Calculated properties

VW2N3 in P-6m2
functional: LDA
density of states N(E) averaged over approximately EF ± 0.2 eV: 0.461 states/eV per atom

Sn3ZrS4Se4 in P-3m1, fixed Sn3GeS4Se4 cell
functional: LDA
hole effective mass (harmonic mean over directions): 0.494 m0

LiRhIn2 in Fm-3m
functional: LDA
density of states N(E) averaged over approximately EF ± 0.2 eV: 0.361 states/eV per atom
average band velocity magnitude at EF: 9.151 10⁵ m/s
shear modulus (VRH average): 43.48 GPa
Hill Young's modulus EH: 115.6 GPa
elastic constant C11: 137.8 GPa
elastic constant C12: 100.9 GPa

MnTe in P63/mmc, +6.75% shear strain between [11-20] and [0001]
functional: WC
net magnetic moment μ: 0.00 μB per atom

Cs2AgInCl6 double perovskite in Fm-3m, +4.5% biaxial strain in the (001) plane
functional: GLLB-SC
calculated direct gap Eg,dir: 2.494 eV

PtNi3Si4 in Pm, biaxial ε∥ = +1%, (001) plane
functional: PBEsol
mean atomic volume: 12.8 Å³ per atom

hexagonal CdSe
functional: LDA
calculated energy band gap: 0.42 eV
expt.: band gap 1.8 eV (295 K)

Ca2SnPbO6 in P4/mmm
functional: PBEsol
calculated energy band gap: 0.00 eV

PbCuOS in Pmmm
functional: PBE
ΔEf: -0.32 eV atom⁻¹

HfV2IrO8 in C2/m
functional: TPSS
density of states N(E) averaged over approximately EF ± 0.4 eV: 0.402 states/eV per atom
spin polarization near EF: 61.48 %
maximum site-projected spin moment: 0.620 μB

TiNbCl6 in Fm-3m, fixed ZrNbCl6 cell
functional: RPBE
density of states N(E) averaged over approximately EF ± 0.2 eV: 0.799 states/eV per atom

L10 MnGa in P4/mmm, at 3 GPa
functional: PBE
length of lattice vector a: 2.691 angstrom
unit-cell edge length c: 3.620 angstrom
theoretical density: 7.897 g/cm³
average nearest-neighbour interatomic distance: 2.626 angstrom

Si-III
functional: PBE
K0: 83 GPa
expt.: bulk modulus 117 GPa (Si-III (bc8), pressure derivative fixed at 5, compression)

Fe3Co2Ni in Cmmm, uniaxial [100] strain of -3%
functional: PBEsol
net magnetic moment μ: 1.96 μB per atom

Al5GaN6 in P4/mmm
functional: HSE06@PBE
calculated direct gap Eg,dir: 4.610 eV

BiSbSe3, 2D sheet
functional: PBEsol
remark: doubtful
electron affinity χ: 5.07 eV

MgZnCd2O4 in Cmc2_1, biaxial ε∥ = -1.2%, (010) plane
functional: CHGNet 0.3.0 (machine-learned potential)
mean atomic volume: 14.4 Å³ per atom

Al4NPAs2 in Cm, +1.5% biaxial strain in the (001) plane
functional: r2SCAN
mean atomic volume: 18.9 Å³ per atom

CrB-type ZrSi, biaxial ε∥ = -0.75%, (010) plane
functional: LDA
mean atomic volume: 16.7 Å³ per atom
expt.: unstrained ZrSi (Cmcm): volume 17.49 Å³/atom (diffraction)

CoPt2Ni3Si6 in P4mm
functional: SevenNet-l3i5 (machine-learned potential)
ΔEf: -0.47 eV atom⁻¹

Sn4C3Ge in P3m1
functional: r2SCAN+rVV10+SOC
remark: doubtful: it includes the strain energy of another functional's geometry
ΔEf: 0.74 eV atom⁻¹

Zr3MoN4 in Cmmm
functional: PBEsol
mean atomic volume: 11.3 Å³ per atom

TaRuCoAl in P4mm, at a pressure of 6 GPa
functional: PBEsol
length of lattice vector a: 3.040 angstrom
unit-cell edge length c: 5.749 angstrom
theoretical density: 11.50 g/cm³
average nearest-neighbour interatomic distance: 2.563 angstrom
shortest Co–neighbor distance in the first coordination shell: 2.551 angstrom
maximum first-shell Co–neighbour separation r_max: 3.040 angstrom

ordered Ta0.25Nb0.75P in C2
functional: PET-OMAD-S (machine-learned potential)
shear modulus (VRH average): 96.44 GPa
Hill Young's modulus EH: 246.1 GPa
ν_VRH: 0.276
longitudinal wave velocity of the polycrystalline aggregate: 6.320 km/s
transverse sound velocity vt of the polycrystalline aggregate: 3.517 km/s
Debye temperature from elastic constants: 467.3 K

TiP-type ZrAs
functional: PBEsol
density of states N(E) averaged over approximately EF ± 0.2 eV: 0.307 states/eV per atom

H2O in C222_1
functional: HSE06@PBE
calculated direct gap Eg,dir: 7.419 eV
expt.: H2O (ice, P63/mmc): optical gap 7.4 eV (ultraviolet absorption edge)

OsZr in Pm-3m
functional: PBE
ΔEf: -0.55 eV atom⁻¹

SiC in R-3m, +1.6% axial strain along [11-20] at fixed cross-section
functional: GFN1-xTB (tight binding)
ΔE vs. the undeformed cell: 3.458 meV/atom
stress along the uniaxial loading direction (positive for tension): 5.882 GPa

TaNiSi in F-43m
functional: PBEsol
remark: without LO-TO splitting
maximum zone-center phonon frequency (no LO-TO splitting): 310 1/cm

Cu2MgSiS4 in P-3m1
functional: optB88-vdW
calculated energy band gap: 0.00 eV
expt.: Cu2MgSiS4 (orthorhombic, Pmn21): band gap 3.2 eV

Y3Sc2BN6 in P3m1
functional: r2SCAN
mean atomic volume: 12.0 Å³ per atom

ordered AlP0.5As0.5 in R3m, biaxial ε∥ = -0.5%, (0001) plane
functional: GFN1-xTB (tight binding)
ΔE vs. the undeformed cell: 0.502 meV/atom
average in-plane stress (σxx + σyy)/2 (tensile > 0): -0.758 GPa